First-principles data

NaVS3 (R3c) was studied in PBEsol, where its density equals 2.984 g/cm³, its mean distance to the nearest neighbour equals 2.273 Å, its lattice constant a equals 6.469 Å, its lattice constant c equals 15.67 Å and its mean distance from the V site to its 6 nearest neighbours equals 2.363 Å.

Within r2SCAN, Li2NbO6V (R-3) (remark: doubtful) is found to have a hole mass (harmonic mean over directions) of 2.045 m_e.

Within PBE, AlGeMo6 (Pm-3) is found to have a density of states within about 0.2 eV of the Fermi level of 0.533 states/eV per atom.

BiO4Sb (P21/c) was studied in HSE06@PBE, where its theoretical band gap equals 2.64 eV.

Within HSE06@PBE, Ag3Li2Na3Se4 (Cm) is found to have a theoretical band gap of 1.08 eV.

InN2Y (R-3m) was studied in LDA, where its lowest optical phonon at the zone centre (negative if imaginary) equals 110.0 cm⁻¹.

MnFe2Pt4Ni5 (Pmmm) (-2% uniaxial strain along [100]) was studied in PBEsol, where its lattice constant a equals 3.567 Å, its lattice constant b equals 3.732 Å, its lattice constant c equals 11.15 Å, its density equals 13.88 g/cm³, its mean distance to the nearest neighbour equals 2.536 Å and its shortest distance from Mn to its first shell of neighbours equals 2.567 Å.

Within PBEsol, Ba2CuSe3 (P-6) is found to have a volume of 38.5 Å³ per atom.

NbRu3O8 (Cmmm) (+2% biaxial strain in the (100) plane, other dimensions held) was studied in PBE, where its density of states within about 0.4 eV of the Fermi level equals 0.574 states/eV per atom and its mean in-plane stress, positive in tension equals 10.13 GPa.

Within HSEsol, an isolated sheet of Te2Ti (remark: doubtful: this k-mesh is coarse for a metal) is found to have a work function of 4.92 eV.

Mn2GaAl2Ge (P4mm) (-0.8% biaxial strain in the (001) plane) was studied in MACE-MPA-0 (machine-learned potential), where its energy relative to the unstrained cell equals 0.963 meV/atom and its mean in-plane stress, positive in tension equals -1.322 GPa.

Within r2SCAN, Ag3Al4Cu3La2 (Amm2) is found to have a longest distance from Ag to its first shell of neighbours of 3.261 Å.

Within GFN1-xTB (tight binding), AlB5N6 (R32) (-1.6% uniaxial strain along [11-20]) (remark: doubtful: it relaxed to a cell whose proportions differ from the given one's by over 8%) is found to have a volume of 10.4 Å³ per atom.

ordered ZrS1.6Se0.4 (P-3m1) was studied in PBE+D3(BJ), where its volume equals 22.3 Å³ per atom.

Hf2Zr2Ti3N7 (R3m) (+0.75% biaxial strain in the (0001) plane) was studied in PET-OMAD-S (machine-learned potential), where its energy relative to the unstrained cell equals 1.402 meV/atom and its mean in-plane stress, positive in tension equals 2.803 GPa.

Ag5CuIn2 (Pmm2) was studied in MACE-MPA-0 (machine-learned potential), where its volume equals 18.2 Å³ per atom.

PbSrZr2O6 (P4/mmm) (at 12 GPa) was studied in HSE06@PBE, where its theoretical band gap equals 4.67 eV.

Within PBEsol, MgPbS2 (Pmmn) is found to have a volume of 21.7 Å³ per atom.

Co2FeNi (C2/m) (under uniaxial strain of +1.5% in the [010] direction) was studied in LDA, where its net magnetic moment equals 1.61 μB per atom.

AlN8ScY6 (C2/m) was studied in PET-OMat-S (machine-learned potential), where its shear modulus (Hill average) equals 104.1 GPa, its Young's modulus (Hill average) equals 257.0 GPa, its Poisson's ratio (Hill average) equals 0.235, its longitudinal speed of sound in a polycrystal equals 7.401 km/s, its transverse speed of sound in a polycrystal equals 4.357 km/s and its elastic Debye temperature equals 602.5 K.

ZrW2 (Fd-3m) (+2.25% biaxial strain in the (001) plane) was studied in revPBE, where its density of states within about 0.2 eV of the Fermi level equals 0.475 states/eV per atom, its energy relative to the unstrained cell equals 17.09 meV/atom and its mean in-plane stress, positive in tension equals 6.177 GPa.

AlGa2N3 (P3m1) (uniaxially strained by +2.4% along [11-20], zero transverse strain) was studied in r²SCAN+D3(BJ)-ATM, where its theoretical smallest direct gap equals 2.897 eV. Experiment gives AlGa2N3 (alloy, P63mc) a band gap of 4.09 eV (film, photoluminescence peak).

An isolated sheet of MoSSe3Te2W2 was studied in PW91, where its hole mass (harmonic mean over directions) equals 0.554 m_e.

Within PBEsol, CaMn2PAs (P3m1) (at 8 GPa) is found to have a density of states within about 0.2 eV of the Fermi level of 0.764 states/eV per atom, a spin polarisation near the Fermi level of 19.93 % and a largest spin moment on one atom of 2.507 μB.

Within GFN1-xTB (tight binding), Mo2NbS8W (Pmm2) (at 1.5 GPa) is found to have a density of states within about 0.4 eV of the Fermi level of 0.316 states/eV per atom.

AgAs2GaZn (P2/m) was studied in LDA, where its formation energy equals 0.15 eV per atom.

Fe3Ni5Pt4 (Amm2) (under biaxial strain of +1.5% in the (010) plane) was studied in PBEsol (remark: doubtful: the average over energy may be far from the value at the Fermi level itself, and can even change the other way), where its density of states within about 0.4 eV of the Fermi level equals 0.951 states/eV per atom.

Within PBEsol, Ti2Nb2CN3 (Pmmm) (+1% uniaxial strain along [010]) is found to have a theoretical band gap of 0.00 eV.

Within PBEsol, Al2LaLuO6 (I-42m) is found to have a lattice constant a of 5.242 Å, a lattice constant c of 7.516 Å, a density of 7.459 g/cm³ and a mean distance to the nearest neighbour of 1.987 Å.

Within r2SCAN, Ba2ZrPbO6 (P4/mmm) (remark: doubtful) is found to have a hole mass (harmonic mean over directions) of 0.588 m_e.

Within HSE06@PBE, NaAgO (I4/mmm) is found to have a theoretical smallest direct gap of 2.511 eV.

Within vdW-DF2, Hf4S2Se8Ti (P3m1) (remark: doubtful: the gap is so narrow that the bands may be crossed or inverted) is found to have a theoretical smallest direct gap of 0.253 eV.